First-principles data

Within GGA-PBEsol, CaSb2RuO6 in R3 (-1.5% [0001] uniaxial strain) is found to have an electronic density of states near the Fermi level (within about 0.2 eV) of 0.429 states/eV per atom, a spin polarization around the Fermi energy of -89.92 %, a highest spin moment of any atom of 1.093 μ_B, an energy relative to the unstrained structure of 0.434 meV per atom and a stress along the uniaxial loading direction (positive for tension) of -0.673 GPa.

Within HSE12s, InGa2 in I4/mmm (biaxially strained by +1% in the (001) plane) is found to have an electronic density of states near the Fermi level (within about 0.2 eV) of 0.381 states/eV per atom and a Fermi-surface average of v_F of 14.57 10⁵ m/s.

fluorite-type AuIn2 (-0.75% [111] uniaxial strain) was studied in HSE, where its electronic density of states near the Fermi level (within about 0.2 eV) equals 0.304 states/eV per atom and its Fermi-surface average of v_F equals 13.74 10⁵ m/s.

Within vdW-DF, Pd7Al in I4/mmm (using the Ag7Al cell parameters) is found to have an electronic density of states near the Fermi level (within about 0.2 eV) of 1.267 states/eV per atom.

Within WC, Fe2CrMn in Fm-3m (remark: doubtful) is found to have an electronic density of states near the Fermi level (within about 0.2 eV) of 1.050 states/eV per atom, a Fermi-surface average of v_F of 2.277 10⁵ m/s, a spin polarization around the Fermi energy of 29.21 % and a highest spin moment of any atom of 2.363 μ_B.

Within r2SCAN+SOC, perovskite LaNiO3 in R-3c (biaxially strained by -1.5% in the (0001) plane) is found to have an electronic density of states near the Fermi level (within about 0.2 eV) of 0.278 states/eV per atom, an energy relative to the unstrained structure of 5.215 meV per atom and an average in-plane stress (tensile positive) of -5.058 GPa.

HfPdNiAl in P6_3mc was studied in GGA-PBEsol, where its electronic density of states near the Fermi level (within about 0.2 eV) equals 0.592 states/eV per atom and its energy relative to the P-3m1 phase equals 11.34 meV per atom.

Within HSE, Mn3Sn in P6_3/mmc (+3.6% shear, axes [0001] and [1-100]) is found to have an electronic density of states near the Fermi level (within about 0.2 eV) of 0.409 states/eV per atom, a spin polarization around the Fermi energy of -29.39 % and a highest spin moment of any atom of 3.584 μ_B. Experiment gives unstrained Mn3Sn (P63/mmc) an ordered moment of 3 μB (for Mn, by neutron diffraction).

Within PBEsol+SOC, BaLaFeBiO6 in Cm is found to have an electronic density of states near the Fermi level (within about 0.2 eV) of 0.126 states/eV per atom, a highest spin moment of any atom of 3.533 μ_B and a largest orbital moment magnitude on any atom of 0.030 μ_B.

NaCl-type gallium monotelluride (under 6 GPa pressure) was studied in GGA-PBEsol, where its electronic density of states near the Fermi level (within about 0.2 eV) equals 0.346 states/eV per atom and its Fermi-surface average of v_F equals 12.93 10⁵ m/s.

Within r²SCAN, In2AgAu3Sn3 in P3m1 (+6.75% shear, axes [11-20] and [0001]) (remark: doubtful) is found to have an electronic density of states near the Fermi level (within about 0.2 eV) of 0.306 states/eV per atom.

Within OFR2, AlB3As4 in R3m (on the lattice of AlB3P4) is found to have an electronic density of states near the Fermi level (within about 0.2 eV) of 0.102 states/eV per atom.